DFT results

formula; space group; functional; volume [Å³ per atom]; experiment
CsLuSnS4; C2/m, no. 12; r2SCAN+rVV10; 29.9; -
Li2CaGe; Pnma, no. 62; HSE06; 21.2; -
RbBe3H7; P3m1; r2SCAN+rVV10; 11.0; -
Au3SeCl; R3m, no. 160; r2SCAN+rVV10; 24.8; -
KReO4; I41/a; HSE06; 17.8; volume 16.92 Å³/atom (diffraction)
Mn2PSe; C2, no. 5; r2SCAN+rVV10; 22.0; -
TbPd2Zn; Fm-3m; PBE; 18.3; -
Lu6MnTl2; P-62m, no. 189; r2SCAN; 26.0; -
Ba2SnBr3Cl3; P31m, no. 157; HSEsol; 29.1; -
LiCoMnO4; P4122; r2SCAN+U; 9.3; -
Sr3LaCrTc3O12; P1; r2SCAN; 12.2; -
P2NH3I4; P1, no. 1; r2SCAN+D4; 27.3; -
K2PtS2; Immm, no. 71; HSE06; 24.4; volume 23.82 Å³/atom (diffraction)
soda ash; C2/m, no. 12; r2SCAN; 11.2; volume 11.39 Å³/atom (110 K, diffraction)
Fe2Ti3Ta2O13; Pm, no. 6; PBE; 12.2; -
LiHgReO4; F-43m; r2SCAN; 22.0; -
LiHS; Ama2; r2SCAN; 15.7; volume 15.90 Å³/atom (diffraction)
BiSc2Se3I3; P2_1/m, no. 11; r2SCAN+rVV10; 32.8; -
Li2MnSe2; Pmn2_1, no. 31; r2SCAN+rVV10; 20.8; -
La2NiCrO6; P-1, no. 2; r2SCAN+U; 11.7; -
Sr3Si2As4; C2/c, no. 15; PBE; 27.5; volume 26.78 Å³/atom (diffraction)
Ra3SrTh2O8; Cm, no. 8; r2SCAN; 20.3; -
MgAu2Sn3Bi3; R3m, no. 160; r2SCAN; 27.9; -
NaScSe2; R-3m, no. 166; r2SCAN; 22.9; -
Li5Tl3Br12; P1, no. 1; r2SCAN+rVV10; 26.8; -
ThFe8Al4; I4/mmm, no. 139; r2SCAN; 14.3; -
LiBaN; I4/mmm, no. 139; r2SCAN+rVV10; 20.7; -
Li4Cr2TcO7; P1, no. 1; r2SCAN+U; 8.7; -
YCuOS; P4/nmm, no. 129; r2SCANh; 15.2; -
P5N4Cl11; P1; r2SCAN+D4; 25.0; -
RbLuW2O8; P-3m1; HSE06; 20.2; -
Mn3Rh; Immm; r2SCAN; 14.0; -